{"formula": "PbBi2Po2S2", "sg": "R-3m", "xc": "r2SCAN+rVV10", "formation enthalpy [eV/atom]": -0.38}
{"formula": "Ga2SbP", "sg": "I-42d", "case": "neutral vacant Ga site (Va_Ga), Ga-rich", "xc": "DFT-r2SCAN", "formation energy E_f [eV]": 3.12}
{"formula": "GeW7Si16O48", "sg": "C2", "xc": "r2SCAN+U", "remark": "the magnetic order is undecided", "net magnetization [μ_B/atom]": 0.19}
{"formula": "CsLiZnTe2", "sg": "I-4m2", "case": "(001)-oriented surface", "xc": "r2SCAN+rVV10", "remark": "may be polar", "surface energy γ [J m-2]": 0.83}
{"formula": "ScCrC2", "sg": "P63/mmc", "case": "(10-14)-oriented surface", "xc": "DFT-r2SCAN", "WF [eV]": 3.41}
{"formula": "CsK2Sc(PO4)2", "sg": "P-3m1", "xc": "r2SCAN+rVV10", "net magnetization [μ_B/atom]": 0.00}
{"formula": "HfCuSiAs", "sg": "P4/nmm", "xc": "DFT-r2SCAN", "formation enthalpy [eV/atom]": -0.59}
{"formula": "W3MoSe8", "sg": "P-6m2", "case": "V on Mo's site", "xc": "the study of a defect (r2SCAN+rVV10, against HSE06's band edges)", "defect formation energy for a midgap Fermi level, minimized over the allowed atomic chemical potentials [eV]": -0.24}
{"formula": "Sc4Hf3O12", "sg": "P-1", "case": "Ga interstitial (Ga_i)", "xc": "r2SCAN, against HSE06's band edges", "donor ionization energy [eV]": 1.28, "acceptor ionization energy ΔEA from the valence band edge [eV]": 4.74, "deepest defect level measured from the nearest band edge [eV]": 1.62}
{"formula": "Mg2GeSiN4", "sg": "Pmn21", "case": "Co substitutional on Si (Co_Si)", "xc": "r2SCAN, against HSE06's band edges", "donor ionization energy [eV]": 2.83, "acceptor ionization energy ΔEA from the valence band edge [eV]": 1.74, "deepest defect level measured from the nearest band edge [eV]": 1.74}
{"formula": "Sb3AsTe6", "sg": "Cm", "xc": "r2SCAN+D4", "average volume per atom [Å³/atom]": 32.0}
{"formula": "Ga2SiSe", "sg": "I-42d", "xc": "DFT-r2SCAN", "mass density [g/cc]": 4.42, "energy relative to competing phases [meV atom⁻¹]": 37, "cohesive energy [eV/atom]": 3.53}
{"formula": "CaLaGaMoO6", "sg": "Pc", "xc": "r2SCAN+U", "mass density [g/cc]": 6.10, "energy relative to competing phases [meV atom⁻¹]": 22}
{"formula": "zircon-type TaBO4", "case": "ion: H, by: interstitial, directions: 1", "xc": "a search for hops corrected in HSE06 (with a learned potential, which alone relaxed some or all structures)", "Em (H_i, lowest-barrier path, HSE06) [eV]": 0.62}
{"formula": "RbLaCdS3", "sg": "Cmcm", "xc": "r2SCAN+rVV10", "mass density [g/cc]": 4.15, "energy relative to competing phases [meV atom⁻¹]": 32, "cohesive energy [eV/atom]": 4.29}
{"formula": "BaNd2CoO5", "sg": "Immm", "xc": "DFT-r2SCAN", "remark": "4f moments left out", "largest atom-resolved magnetic moment [μ_B]": 2.41, "μ0M [T]": 0.00, "energetic preference for ferromagnetism over the lowest-lying alternative ordering [meV per magnetic atom]": -83, "experimental value": "ordered moment 3.08 μB (for Co, 1.5 K, neutron powder diffraction)"}